DFT results

tetragonal AlBN2 in #115 by PBEsol+D3(BJ) → theoretical band gap 2.91 eV
hafnium vanadium selenide Hf2VSe6, freestanding sheet by DFT-PBEsol → theoretical band gap 0.00 eV
orthorhombic ordered Al0.5Ga0.5N in #26 by DFT-PBE → theoretical band gap 3.12 eV
orthorhombic tridymite (silicon(IV) oxide) in #20 by r2SCAN+D3(BJ) → theoretical band gap 6.17 eV [observed: SiO2 (P3221): optical gap = 8.5 eV (the onset of absorption, not the exciton's peak, at 80 K, by optical absorption, on a single crystal)]
cubic ordered Cs0.5Rb0.5TlCl3 in #216 by DFT-PBEsol → theoretical band gap 0.69 eV
(010)-oriented monoclinic ordered Sn0.5Ge0.5O2 surface in #14, 7.4 Å thick film by DFT-PBE → theoretical band gap 1.00 eV
cubic indium(II) sulfide in #225 by DFT-PBEsol → theoretical band gap 0.00 eV [observed: InS (β, orthorhombic, Pnnm): band gap = 2.07 eV (indirect)]
(110)-oriented cubic ordered Ta0.25Nb0.75 surface in #225, 7.0 Å thick film by DFT-PBE → theoretical band gap 0.00 eV